First-principles data

Sn2PtS3Se3 (Cm, #8), +0.8% (001) biaxial strain; optB88-vdW; strain energy E_s: 1.199 meV/atom; average in-plane stress (tensile positive): 1.005 GPa
Na2CO3 (C2/m), -1.5% biaxial strain in the (001) plane; PBE; distance from oxygen to the furthest atom in its first coordination sphere: 1.300 angstrom; (001) out-of-plane strain: 1.592 %
NbRuN2 (P-6, #174); LDA; average DOS within approximately ±0.4 eV of the Fermi level: 0.639 states/eV per atom
SnBi2Sb2Te7 (P-3m1, #164), at 1.5 GPa; PBE+D3(BJ) (remark: doubtful: the gap is so narrow that the bands may be crossed or inverted); theoretical minimum direct band gap: 0.086 eV
wurtzite aluminium nitride, uniaxial strain ε = +2% along [11-20]; PBE; strain energy E_s: 4.016 meV/atom; tension-positive uniaxial stress: 6.075 GPa
SrF2 (strontium difluoride) (P42/mnm, #136); PBEsol; theoretical band gap: 6.18 eV
HfVS3Se, sheet; SevenNet-0 (machine-learned potential); ΔH_f: -1.13 eV atom⁻¹
ordered Hg0.25Zn0.75S0.5Te0.5 (P3m1, #156), -1% (0001) biaxial strain; Stillinger-Weber (force field); strain energy E_s: 2.620 meV/atom; average in-plane stress (tensile positive): -1.679 GPa
ordered Ba0.5Sr0.5TiO3 (Fm-3m, #225), +1% (001) biaxial strain; PBEsol; average electron effective mass: 0.57 m_0
Hf3SSe5 (R3, #146), -1% (0001) biaxial strain; optB88-vdW; theoretical band gap: 0.54 eV
Pb2InTaO6 (lead indium tantalate) (P4/mmm, #123); MACE-MPA-0 (machine-learned potential) (remark: without LO-TO splitting); top zone-centre optical mode: 738 cm^-1
Ti2Pt3S2Se8 (P-3m1, #164); GFN1-xTB (tight binding); lowest zone-centre optic mode frequency (negative when imaginary): -72.50 cm^-1
MgHfO3 (R3c); PBEsol; ρ_calc: 7.406 g/cm³; average nearest-neighbour interatomic distance: 2.028 angstrom; a-axis lattice constant: 5.250 angstrom; c-axis length: 14.14 angstrom; mean Mg-site bond distance (CN = 3): 2.047 angstrom
ordered In0.375Ga0.5Al0.125Se (P3m1, #156), uniaxial strain ε = -1% along [1-100]; MACE-MPA-0+D3(BJ) (machine-learned potential); mean atomic volume: 26.5 Å3/atom
WMoN2 (P3m1); MACE-MPA-0 (machine-learned potential); mean atomic volume: 11.8 Å3/atom
Si7C3 (R3m), +1.5% biaxial strain in the (0001) plane, other dimensions held; PBE; average DOS within approximately ±0.2 eV of the Fermi level: 0.192 states/eV per atom; average in-plane stress (tensile positive): 3.240 GPa
RuFe3Si4 (R3, #146); LDA; a-axis lattice constant: 6.309 angstrom; c-axis length: 7.752 angstrom; ρ_calc: 7.103 g/cm³; average nearest-neighbour interatomic distance: 2.274 angstrom
Ge5Si11 (Pm); r²SCAN; a-axis lattice constant: 6.739 angstrom; length of lattice vector b: 3.896 angstrom; c-axis length: 12.91 angstrom; ρ_calc: 3.345 g/cm³; average nearest-neighbour interatomic distance: 2.370 angstrom; angle β between the conventional lattice vectors a and c: 100.1 deg
Gd2O3 (gadolinium(III) oxide) (P-3m1, #164), lattice fixed to that of Y2O3; PET-OMat-S (machine-learned potential) (remark: without LO-TO splitting); top zone-centre optical mode: 491 cm^-1; vs experiment: unstrained Gd2O3 (Ia-3): highest zone-centre phonon 569 cm⁻¹ (powder, Raman)
Ba2Ag2CS (P-6m2, #187); WC (remark: doubtful: it includes the strain energy of another functional's geometry); ΔH_f: -0.10 eV atom⁻¹
Cd4ZnTe5 (Imm2); PBE; lowest zone-centre optic mode frequency (negative when imaginary): 30.32 cm^-1
SnO, sheet, +1% biaxial strain in its plane; r²SCAN; CBM depth below vacuum: 2.99 eV
Li3Ag3Sn2 (Pmm2, #25); SevenNet-0 (machine-learned potential); bulk modulus: 47 GPa
Rb3BiCl6 (Fm-3m); HSE06@PBE; theoretical band gap: 4.91 eV
Ga2MnGeTe5 (P3m1, #156); rev-vdW-DF2; ΔH_f: -0.14 eV atom⁻¹
cubic zinc monoselenide, ε_biax = +2% in the (111) plane, all other strains zero; PBE (remark: doubtful); static relative permittivity: 11.6; vs experiment: unstrained ZnSe (F-43m): static permittivity 8.7
Ba3Si6N4O9 (P3, #143), +1.5% (0001) biaxial strain; PBEsol (remark: doubtful); hole eff. mass (directional harmonic avg.): 4.053 m_0
HfS3 (hafnium trisulphide), atomically thin sheet, lattice fixed to that of TiS3; PBEsol; theoretical band gap: 0.20 eV
Sr2MnPtO6 (P4/mmm); LDA (VWN); magnetic moment: 0.30 μB/atom
wurtzite MgTe (P63mc), +2% biaxial strain in the (0001) plane; r²SCAN; strain energy E_s: 5.106 meV/atom; average in-plane stress (tensile positive): 1.279 GPa
GeS (germanium(II) sulfide), atomically thin sheet; PBEsol; average electron effective mass: 0.17 m_0
ZnSiO3 (zinc metasilicate) (Pnma, #62); SevenNet-0 (machine-learned potential); ΔH_f: -2.02 eV atom⁻¹; vs experiment: ZnSiO3 (phase not stated): formation enthalpy -1260 kJ/mol (298 K)